ordered Sc0.75In0.25N in Cmmm, #65 | GW (G0W0@PBEsol) | calculated min. direct gap 1.770 eV
Pb2HfSnO6 in Pmm2, #25 | HSE06@PBE | calculated min. direct gap 3.937 eV
TiPtS4 in C2/m, #12 | rVV10 (remark: doubtful: the gap is so narrow that the bands may be crossed or inverted) | calculated min. direct gap 0.369 eV
delafossite CuInO2 in R-3m | PBE | calculated min. direct gap 0.586 eV
beta-gallium selenide, -0.75% biaxial strain in the (0001) plane | PBE+D3(BJ) | calculated min. direct gap 1.023 eV [experiment: unstrained GaSe (P63/mmc): smallest direct gap = 1.97 eV (powder, diffuse reflectance)]
Rb5AgSe3 in P-62m | HSE06@PBE | calculated min. direct gap 1.776 eV
cadmium fluoride (CdF2) in Pbcn, #60 | PBE | calculated min. direct gap 2.950 eV [experiment: CdF2 (Fm-3m): smallest direct gap = 8.7 eV]
ordered BeSe0.75S0.25 in P-43m, #215, -2% biaxial strain in the (111) plane | HSE06@PBE | calculated min. direct gap 3.288 eV
lithium sulfide (Li2S) in Fm-3m, #225, on the lattice of Li2Se | GW (G0W0@PBE) | calculated min. direct gap 5.218 eV
ordered In0.5Ga0.5P in P3m1, #156 | GW (G0W0@PBE) | calculated min. direct gap 1.270 eV [experiment: In0.5Ga0.5P (alloy, F-43m): band gap = 1.9 eV (298 K, direct, random alloy (disordered Ga/In))]
GeSnO4 in P21/c, +0.8% biaxial strain in the (001) plane | PBE+D3(BJ) | calculated min. direct gap 0.701 eV
trigonal GST-147, +6.75% shear strain between [11-20] and [0001] | rev-vdW-DF2 (remark: doubtful: the gap is so narrow that the bands may be crossed or inverted) | calculated min. direct gap 0.053 eV
ScBiSb2Se6, two-dimensional structure | HSE06 | calculated min. direct gap 1.906 eV
GeSb2S2Te2, sheet, -0.8% biaxial strain in its plane | HSE06@PBE | calculated min. direct gap 1.528 eV
ordered Sn0.25Si0.75 in R3m, #160 | HSE06@PBE | calculated min. direct gap 0.905 eV
MgZn2Te3 in Imm2, #44 | HSE06@PBE | calculated min. direct gap 2.438 eV
10H-silicon carbide in P3m1, #156, -3.6% uniaxial strain along [0001], other dimensions held | GFN1-xTB (tight binding) | calculated min. direct gap 3.026 eV [experiment: unstrained SiC (cubic, F-43m): smallest direct gap = 6.0 eV (300 K)]
Ga2AlSb3 in Imm2, #44 | revTPSS | calculated min. direct gap 0.393 eV
ordered MoS0.5Se1.5 in P3m1, #156, +1.5% shear strain between [1-100] and [11-20] | LDA | calculated min. direct gap 1.231 eV
Ca2TiSnO6 in P4/mmm, #123 | PBEsol | calculated min. direct gap 2.449 eV
gallium borate (GaBO3) in R-3c, #167, on the lattice of ScBO3 | r2SCAN | calculated min. direct gap 2.899 eV
Rb4Au6S5 in P31m, #157, on the lattice of Cs4Au6S5 | PW91 | calculated min. direct gap 2.642 eV
olivine magnesium orthosilicate, +0.75% uniaxial strain along [100] | HSE06@PBE | calculated min. direct gap 6.712 eV [experiment: unstrained Mg2SiO4 (forsterite, Pnma): band gap = 8.7 eV (300 K, normal-incidence specular reflectance)]
Sr2GaTaO6 in C2/m, on the lattice of Sr2InTaO6 | SCAN | calculated min. direct gap 3.885 eV
B3 aluminum phosphide, +1.2% biaxial strain in the (110) plane | PBE+D3(BJ) | calculated min. direct gap 3.057 eV [experiment: unstrained AlP (zincblende, F-43m): smallest direct gap = 3.62 eV (298 K)]
cubic potassium niobate, +2% biaxial strain in the (001) plane | GW (G0W0@LDA) | calculated min. direct gap 3.180 eV
rhodochrosite (manganese carbonate) in R-3c, #167, +2% biaxial strain in the (10-10) plane, other dimensions held | PBEsol | calculated min. direct gap 2.267 eV
ordered In0.25Ga0.75Te0.25Se0.75 in P3m1, #156, +2.4% shear strain between [1-100] and [11-20] | HSE03 | calculated min. direct gap 0.807 eV
GaAlS3 in Cm | PBEsol+D3 | calculated min. direct gap 1.194 eV
ordered Cd0.5Mg0.5Cl2 in I-4, #82 | HSE06@PBE | calculated min. direct gap 5.458 eV
Na2La2Si3O10 in I4/mmm, #139 | B3LYP | calculated min. direct gap 5.741 eV
Sn2SeH2 in C2/m, #12 | HSE06@PBE | calculated min. direct gap 1.469 eV